Computed values

## CaCdBr2 (R-3m)
DFT-LDA results
Debye temperature from elastic constants: 134.8 K

## HfTaTi$_{2}$N$_{4}$ (Cmmm, orthorhombic)
WC results
density of electronic states g(E) within roughly 0.2 eV on either side of the Fermi level: 0.425 states/eV per atom

## RuSbS (P21/c)
PET-OMAD-S (machine-learned potential) results
atomic volume: 18.1 Å^3/atom

## TaCu$_{5}$ (P4/mmm, tetragonal)
DFT (r2SCAN) results
unit cell dimension a: 2.729 Å
lattice parameter c: 10.15 Å
volumetric mass density: 10.96 g/cc
average nearest-neighbour interatomic distance: 2.522 Å

## Mo4InC2As (P-6m2), on the lattice of V4InC2As
DFT (PBEsol) results
calculated E$_{gap}$: 0.00 eV

## tungstic oxide (Im$\bar{3}$, cubic)
DFT (PBEsol) results
atomic volume: 13.7 Å^3/atom
lab value: WO3 (P21/c): volume 13.22 Å³/atom (diffraction)

## bcc tellurium(VI) fluoride (Im$\bar{3}$m, cubic)
DD-RSH-CAM results
calculated minimum direct band gap: 13.34 eV

## LiAgTa$_{2}$O$_{6}$ (R3, rhombohedral)
vdW-DF-cx results
atomic volume: 11.5 Å^3/atom

## ordered Mg$_{0.75}$Cd$_{0.25}$O (Pmmm, orthorhombic), ε_[100] = +0.75%, uniaxial
r2SCAN+D3(BJ) results
atomic volume: 10.3 Å^3/atom

## MgTi4InN2 (P-6m2)
hybrid DFT (HSE06) results
remark: doubtful: it includes the strain energy of another functional's geometry
formation energy per atom: -1.08 eV per atom

## Sr$_{2}$AuP (R3m, rhombohedral)
PBEsol on HSE06 bands + SOC results
orientation-averaged electron mobility at room temperature: 109.9 cm²/Vs
basal-plane component of the electron mobility tensor at room temperature: 123.0 cm²/Vs
electron mobility along the c axis at room temperature: 83.67 cm²/Vs

## chalcopyrite MgSiN2 (I-42d), +1.5% uniaxial strain along [110]
DFT (PBEsol) results
atomic volume: 10.6 Å^3/atom

## LaScNiCu (Amm2, orthorhombic)
DFT-LDA results
density of electronic states g(E) within roughly 0.2 eV on either side of the Fermi level: 0.833 states/eV per atom

## ordered Ga$_{0.5}$Al$_{0.5}$Te$_{0.125}$Se$_{0.875}$ (P3m1, trigonal)
r2SCAN+D3(BJ) results
electron effective mass: 0.58 m_e

## Lu2Y2GaN5 (R-3m)
AM05 results
remark: doubtful: the gap is so narrow that the bands may be inverted
electron effective mass: 0.23 m_e

## ordered Zn$_{0.25}$Cd$_{0.25}$Hg$_{0.5}$Se$_{0.25}$Te$_{0.75}$ (Pmm2, orthorhombic)
N12 results
isotropic aggregate V$_{S}$: 1.548 km/s
Debye temperature from elastic constants: 163.1 K

## CaFe$_{2}$Si$_{2}$ (I4/mmm, tetragonal), ε_[100] = +2%, uniaxial
DFT (PBEsol) results
density of electronic states g(E) within roughly 0.2 eV on either side of the Fermi level: 0.873 states/eV per atom
spin polarisation of the electronic states near the Fermi level: -39.24 %
maximum site-projected spin moment: 0.633 Bohr magnetons
strain energy per atom: 3.355 meV atom⁻¹
σ$_{uniaxial}$ (tensile > 0): 3.244 GPa

## K2SCl4Br2 (I4/m)
DFT (r2SCAN) results
hole effective mass (harmonic mean over directions): 1.505 m_e

## gallium orthoniobate (I$\bar{4}$, tetragonal)
optPBE-vdW results
remark: doubtful
hole effective mass (harmonic mean over directions): 5.035 m_e

## SrCaS2 (R-3m)
LDA (VWN) results
electron effective mass: 0.41 m_e

## Sc2TiAlO (P4/mmm)
r2SCAN+D3(BJ) results
density of electronic states g(E) within roughly 0.2 eV on either side of the Fermi level: 0.685 states/eV per atom

## Rb2InGaH4 (Amm2), on the lattice of K2InGaH4
DFT (r2SCAN) results
average nearest-neighbour interatomic distance: 1.985 Å
⟨d⟩ from the Rb site to its 6 NNs: 2.810 Å

## Y2Sc2O (P4/mmm)
hybrid DFT (HSE06) results
remark: doubtful: it includes the strain energy of another functional's geometry
formation energy per atom: -1.16 eV per atom

## TiTaMo$_{2}$O$_{6}$ (R3, rhombohedral), with the lattice vectors of TiVMo$_{2}$O$_{6}$
CHGNet 0.3.0 (machine-learned potential) results
remark: doubtful: it relaxed to a cell whose proportions differ from the given one's by over 8%; without LO-TO splitting
highest-frequency Γ mode without LO–TO splitting: 498 cm-1